First-principles data

Calculations on BiSbTe3 (R-3m) with r²SCAN+D4 yield an enthalpy of formation of -0.20 eV atom⁻¹.

Calculations on Bi at the Sn position (Bi_Sn) in ordered Sn0.5Si0.5C (P63mc) (12.5% Bi doping) with revPBE (remark: doubtful: the moment doesn't fit the electron count, so bands are partly filled on this k-mesh) yield a total magnetization of the cell of 0.565 μB and a largest atomic spin magnetic moment of 0.095 μB.

Calculations on the (001) surface of rock-salt AgBr (Fm-3m) (14.6 Å film) with HSE06@PBE yield a computed Eg^dir of 3.479 eV. Experimentally, bulk AgBr (phase not stated) has a smallest direct gap of 4.44 eV (4.2 K, exciton peak plus binding energy, optical absorption).

Calculations on the (010) Cd3SeTe2 surface (Imm2) (6.7 Å thick film) with PBEsol yield a computed Eg^dir of 1.490 eV.

With PBEsol, we obtain for the (110) surface of ZrSiO4 (I41/amd) (9.4 Å film) a conduction band minimum below the vacuum level of 3.54 eV.

With HSE06@PBE, we obtain for BaZrO3 (R-3m) (under -2% of biaxial strain in the (111) plane) a computed widest band gap in the vicinity of the Fermi level of 4.883 eV and a computed energy separation between the highest filled and lowest empty states of 4.883 eV. Experimentally, unstrained BaZrO3 (cubic perovskite, Pm-3m) has a band gap of 5.3 eV.

With r2SCAN, we obtain for B at the C position (B_C) in Hf4CN3 (Pm-3m) (site fraction 1/4) a lattice parameter along the a axis of 4.552 Å, an average distance from the dopant site to its 6 nearest neighbors of 2.282 Å and a ΔV_atom/V_atom of 0.683 %.

With PBE+D3(BJ), we obtain for a freestanding sheet of CdGeI4 (Pm) (2-layer) an ionization energy of 5.85 eV.

With revPBE, we obtain for a (0001) slab of Mg3Sn (≈10 Å thick, Mg → In substitution at the outermost Mg sites) a work function of 3.78 eV.

With PBEsol, we obtain for the (100) KZnBi surface (P4/nmm) (11.8 Å thick film) an average nearest-neighbour interatomic distance of 2.989 Å, a distance between the top and bottom atomic planes of the slab of 9.930 Å and a shortest interatomic distance d_min of 2.730 Å.

With r2SCAN, we obtain for Sr2TiSnO6 (I4/m) an enthalpy of formation of -2.96 eV atom⁻¹.

Calculations on the (001) NaCl-type BaO surface (8.4 Å thick film) with HSE06@PBE yield a computed Eg^dir of 3.339 eV. In the lab, bulk BaO (NaCl type, Fm-3m) shows a smallest direct gap of 3.98 eV (single crystal, 2 K, direct gap at X point).

Calculations on the (001) C54-TiSi2 surface (6.4 Å thick film) with PBE yield an electronic density of states near the Fermi level (within about 0.2 eV) of 0.920 states/eV per atom.

With r2SCAN, we obtain for a neutral Ba vacancy (V_Ba) (site 2 of 2) in Ba3P4 (Cc) (P-rich environment, 28 atoms per supercell) an E_form of 1.71 eV.

With PBE, we obtain for the (100) beta-GaAlO3 surface (11.5 Å thick film) an ionization energy of 6.70 eV.

With RPBE, we obtain for MnS (R-3m) a largest atomic spin magnetic moment of 4.261 μB. Experimentally, MnS (α, Fm-3m) has an ordered moment of 5 μB (for Mn, low temperature, neutron diffraction).

With MACE-MPA-0 (machine-learned potential), we obtain for Nb4CN3 (Pm-3m) an enthalpy of formation of -0.81 eV atom⁻¹.

With HSE06@PBE, we obtain for the (100) ordered Ge0.5Si0.5O2 surface (Pmn21) (8.3 Å thick film) a conduction band minimum below the vacuum level of 5.32 eV.

Calculations on a (0001) slab of Ir2Ni (around 13 Å thick, {111} surface in the parent cubic setting) with PBE yield an electronic density of states near the Fermi level (within about 0.2 eV) of 1.457 states/eV per atom, a spin polarization around the Fermi energy of -12.13 % and a largest atomic spin magnetic moment of 0.468 μB.

With MACE-MPA-0 (machine-learned potential), we obtain for ordered InSb0.75As0.25 (P-43m) a bulk elastic modulus of 43 GPa.

With PBE, we obtain for the (100) Ge3C surface (P-4m2) (16.3 Å thick film) a work function of 4.32 eV.

Calculations on the (110) δ-TiH2 surface (Fm-3m) (7.8 Å thick film) with PBE yield a surface energy σ of 1.61 J/m^2.

Calculations on Cd6S5Se (P1) with r2SCAN yield a reciprocal of the direction-averaged inverse hole effective mass of 0.409 m0.

With LDA, we obtain for Cd3Hg3S3Te2Se (P31m) (remark: doubtful: it includes the strain energy of another functional's geometry) a ΔE_mix vs. P3m1 CdHgSSe and P3m1 CdHgSTe of -1.733 meV atom⁻¹.

Calculations on ordered Sc0.5In0.5N (P3m1) with PET-MAD-S 1.6 (machine-learned potential) yield a GH of 47.42 GPa, a VRH Young's modulus of 127.1 GPa, a single-crystal elastic constant C11 of 220.8 GPa, a single-crystal elastic constant C12 of 115.8 GPa, a single-crystal elastic constant C13 of 105.9 GPa and a single-crystal elastic constant C33 of 139.7 GPa.

Calculations on Hf2TiSiO8 (Pm) with MACE-MPA-0 (machine-learned potential) (remark: doubtful: the cell and its end members may not have kept one structure) yield a ΔE_mix vs. P21/m HfTiO4 and P21/m HfSiO4 of 42.69 meV atom⁻¹.

Calculations on ordered Zr0.5Hf0.5N (P4/mmm) with PBEsol yield an electronic density of states near the Fermi level (within about 0.2 eV) of 0.300 states/eV per atom and a ⟨vF⟩ of 10.43 10⁵ m/s.

Calculations on ordered In0.8Al0.2P0.8Sb0.2 (I-4) with MACE-MPA-0 (machine-learned potential) yield a minimum optical phonon frequency ω_min at the Γ point (imaginary modes negative) of 64.85 cm⁻¹.

With PET-MAD-S 1.6+D3(BJ) (machine-learned potential), we obtain for InP a polycrystalline longitudinal sound velocity of 4.718 km/s, a transverse acoustic velocity vT in polycrystalline form of 2.499 km/s and a θD from elastic constants of 283.0 K. In the lab, it shows a longitudinal speed of sound of 5.13 km/s (zincblende, 300 K), a transverse speed of sound of 3.103 km/s (zincblende, 300 K, one of two shear modes) and a Debye temperature of 420 K (cubic, 300 K).

With r²SCAN+D3(BJ), we obtain for a neutral As-on-P antisite (site 2 of 2) in In7P2As5 (R3m) (42-atom cell, from the pure elements) (remark: doubtful: it includes the strain energy of another functional's geometry) an E_form of -0.08 eV.

Calculations on the (110) WMo2 surface (I4/mmm) (8.9 Å thick film) with optB88-vdW yield a computed band gap of 0.00 eV.

With B3LYP, we obtain for the (110) ordered Mg0.2Zn0.8O surface (I4/mmm) (6.4 Å thick film) a computed band gap of 2.99 eV. When Mg0.2Zn0.8O (wurtzite, P63mc) is measured, the band gap is 3.58 eV (film, 300 K, UV-Vis transmittance and reflectance).